Calculated properties

## Ca4Cu (space group Pm-3m)
DFT (LDA) results
volume: 33 Å3/atom

## Ag1 B2 Cu1 O4 (space group C2)
rVV10 results
volume: 12 Å3/atom

## Hf2 Mo1 Ni1 (space group P4/mmm)
MACE-MPA-0 (machine-learned potential) results
volume: 17 Å3/atom

## Ag2 Cd1 Sn1 Te4 (space group I4̄2m)
DFT (LDA) results
volume: 32 Å3/atom

## Ag1 La1 Si1 (space group I4₁md), -2.4% biaxial strain parallel to (001)
hybrid DFT (HSE06) results
volume: 23 Å3/atom

## Co2 Cu3 Ni1 Sn6 (space group R3̄), under 16 GPa
N12 results
volume: 15 Å3/atom

## Co2 In3 (space group P3̄m1)
hybrid DFT (HSE06) results
remark: doubtful
volume: 20 Å3/atom

## zinc(II) oxide (space group R3m)
PBE0 results
volume: 12 Å3/atom
experiment: ZnO (P63mc): volume = 11.90 Å³/atom (298 K, diffraction)